Computed values

| Formula | Symmetry | System | observed | Theory | Remark | Result |
|---|---|---|---|---|---|---|
| AlMn$_{4}$Nb | F-43m | - | - | LDA+SOC | - | N(E) within ~0.2 eV of E$_{F}$ 1.335 states/eV per atom; largest on-site spin moment 1.048 μB; maximum on-site orbital magnetic moment (absolute value) 0.009 μB |
| CuAg$_{2}$SbTe$_{4}$ | I-42m | - | - | GGA-PBEsol | - | single-crystal elastic constant C33 60.59 GPa; single-crystal elastic constant C44 18.17 GPa; ν$_{H}$ 0.400; longitudinal wave velocity of the polycrystalline aggregate 3.231 km s⁻¹; polycrystalline shear wave velocity 1.317 km s⁻¹; Debye temperature derived from elastic moduli 142.4 K |
| Y$_{2}$RbCsSe$_{4}$ | P-6m2 | - | - | GGA-PBEsol | - | long-wavelength index of refraction (isotropic average) 2.397; birefringence Δn (n$_{e}$ − n$_{o}$) -0.238 |
| Na2PbGeTe2Se2 | Fmm2 | - | - | rev-vdW-DF2 | doubtful: it includes the strain energy of another functional's geometry | E$_{mix}$ (ref. Na$_{2}$PbGeSe$_{4}$ and Na$_{2}$PbGeTe$_{4}$, both Cm) 0.300 meV per atom |
| fluorite-type In$_{2}$Pt | - | +2.4% biaxial strain in the (111) plane, other dimensions held | - | HSE | - | computed energy band gap 0.00 eV |
| Sc$_{3}$Ca | P-6m2 | - | - | SCAN | - | N(E) within ~0.2 eV of E$_{F}$ 1.703 states/eV per atom; average band velocity magnitude at E$_{F}$ 1.240 10⁵ m/s |
| HfLuNO$_{2}$ | I2$_{1}$2$_{1}$2$_{1}$ | - | - | MACE-MPA-0 (machine-learned potential) | - | lowest Γ-point phonon frequency excluding acoustic modes (imaginary reported as negative) 39.05 cm⁻¹ |
| TlLi$_{3}$ | Fm-3m | at 1.5 GPa | TlLi3 (Fm-3m) at ambient pressure: volume 18.55 Å³/atom (diffraction) | SCAN | - | volume per atom 16.9 Å³/atom |
| Cd$_{2}$TlBO$_{3}$BrCl | R3 | - | - | HSE | - | lowest Γ-point phonon frequency excluding acoustic modes (imaginary reported as negative) 18.85 cm⁻¹ |
| Ti2AlN | P63/mmc | +3.38% shear strain between [0001] and [11-20] | - | HSE | - | N(E) within ~0.2 eV of E$_{F}$ 0.357 states/eV per atom; strain energy E$_{s}$ 6.353 meV per atom; shear stress τ 4.690 GPa |
| dhcp Pd | P6$_{3}$/mmc | +1.6% uniaxial strain along [11-20], other dimensions held | - | r²SCAN | without LO-TO splitting | highest-frequency Γ mode without LO–TO splitting 213 cm⁻¹ |
| GaAl$_{2}$Zr | P4/mmm | on the lattice of ZrZn2Ga | - | HSE12s | - | N(E) within ~0.2 eV of E$_{F}$ 0.399 states/eV per atom; average band velocity magnitude at E$_{F}$ 7.746 10⁵ m/s |
| RuW$_{2}$Ta$_{3}$ | P3m1 | - | - | DFT-LDA | - | volume per atom 15.8 Å³/atom |
| Ta2Nb | I4/mmm | - | - | BEEF-vdW | - | ρ × λ (directional average) 4.707 10⁻¹⁶ Ω m²; (ρλ)_ab 4.363 10⁻¹⁶ Ω m²; ρλ figure of merit for c-axis transport 5.587 10⁻¹⁶ Ω m²; ν$_{H}$ 0.363; longitudinal wave velocity of the polycrystalline aggregate 4.378 km s⁻¹; polycrystalline shear wave velocity 2.031 km s⁻¹ |
| SnC$_{2}$N$_{2}$Se$_{2}$ | P-1 | - | - | mBJ | - | hole conductivity effective mass (directional harmonic mean) 0.738 m_e |
| PdPt2Cu | P4/mmm | - | - | GGA-PBEsol | doubtful | N(E) within ~0.4 eV of E$_{F}$ 0.939 states/eV per atom; E$_{mix}$ (ref. Pd$_{3}$Cu and Pt$_{3}$Cu, both Pm-3m) -1.367 meV per atom |